We ran G0W0 with spin-orbit coupling on Ag2Ga2Te3S (space group C2) and found that its calculated band gap is 1.39 eV. When InAlTeO₆ (space group P-31c) is calculated with r2SCAN+rVV10, the CB to CB+1 separation ΔE at the CBM k-point is 1.91 eV, the minimum VB1–VB2 splitting over states near the VBM is 0.00 eV, the hole effective mass in the lightest direction is 3.43 m_0, the highest hole effective mass in any crystal direction is 15.29 m_0, the energy separation between the VBM and the opposite-spin valence band edge is 0.00 eV and the splitting between the top two valence bands at the VBM is 0.10 eV. We ran r2SCAN on Mg₄Ni₃Pt₉ (space group Pm-3m) and found that its elastic shear modulus is 79 GPa and its modulus of elasticity is 207 GPa. We ran r2SCAN+rVV10 on CsLi₃Ba₄Sb₃ (space group P-6m2) (remark: the magnetic order is undecided) and found that its maximum atomic magnetic moment μ_max is 0.12 μB, its saturation magnetization is 0.04 T and its modulus of the electron spin polarization P(E_F) is 19 %. When PdTi₈As₄Te₈ (space group R3m) is calculated with r2SCAN, the D_calc is 5.95 g cm⁻³, the energy relative to competing phases is 53 meV/atom, the cohesion energy is 4.23 eV atom⁻¹ and the total density of states (TDOS) at E_F is 0.43 per eV per atom. We ran r2SCAN on the (111) surface of Pt2CuAl (space group P4/mmm) and found that its WF is 5.09 eV. We ran r2SCAN on ScMn₆Sn₆ (space group P6/mmm) and found that its D_calc is 7.41 g cm⁻³ and its total density of states (TDOS) at E_F is 0.545 per eV per atom. We ran r2SCAN on SrIrO₃ (space group P6₃22) and found that its incompressibility is 101 GPa. In experiments on SrIrO3 (Pnma), the bulk modulus is 187.1 GPa.